PBEsol predicts that HfTaCrN3 (space group Imm2, No. 44) has a density of 12.30 g/cm3, a nearest-neighbor distance averaged over all atoms of 2.119 Å, a length of lattice vector a of 3.063 Å, a b lattice parameter of 4.359 Å, a lattice parameter c of 9.170 Å and an average distance from the Cr site to its 6 nearest neighbors of 2.141 Å.
PBEsol predicts that Re2Pb (space group I4/mmm, No. 139) (remark: without LO-TO splitting) has a maximum zone-center phonon frequency (no LO-TO splitting) of 201 cm-1.
PBE gives Pb2BiVO6 (space group Amm2, No. 38) a hole effective mass (harmonic mean over directions) of 0.820 m_e.
LDA predicts that Te (space group Pm-3m, No. 221) has a length of lattice vector a of 3.131 Å, a density of 6.903 g/cm3, a nearest-neighbor distance averaged over all atoms of 3.131 Å, a shortest Te–neighbor distance in the first coordination shell of 3.131 Å and a d_max from Te to its first coordination shell of 3.131 Å. In experiments on Te (hexagonal chains, P3121), the density is 6.25 g/cm³ (298 K).
PBEsol gives an isolated sheet of PbBi2Se4 (ΔL/L0 = +3% along the in-plane direction orthogonal to a shortest lattice vector, other dimensions clamped) a hole effective mass (harmonic mean over directions) of 0.694 m_e, an energy difference ΔE with respect to the unstrained lattice of 4.887 meV per atom and a uniaxial stress (tension positive) of 2.531 N/m.
PBE predicts that Nb2TiVO8 (space group Pmmm, No. 47) has a N(E) within ~0.4 eV of EF of 0.487 states/eV per atom, a spin polarization around the Fermi energy of 49.09 % and a maximum local spin moment of 1.406 μ_B.
GFN1-xTB (tight binding) gives zinc-blende InP (space group F-43m, No. 216) (uniaxial strain ∥ [110]: -0.5%) (remark: without LO-TO splitting) a maximum zone-center phonon frequency (no LO-TO splitting) of 334 cm-1. Measurements on unstrained InP (zinc blende (B3), F-43m) find a highest zone-centre phonon of 306.9 cm⁻¹ (confocal micro-Raman).
PBE gives half-Heusler CoMnSb (space group F-43m, No. 216) a N(E) within ~0.2 eV of EF of 0.535 states/eV per atom, a mean carrier speed at the Fermi energy of 3.516 10⁵ m/s, a spin polarization around the Fermi energy of 94.88 % and a maximum local spin moment of 3.256 μ_B.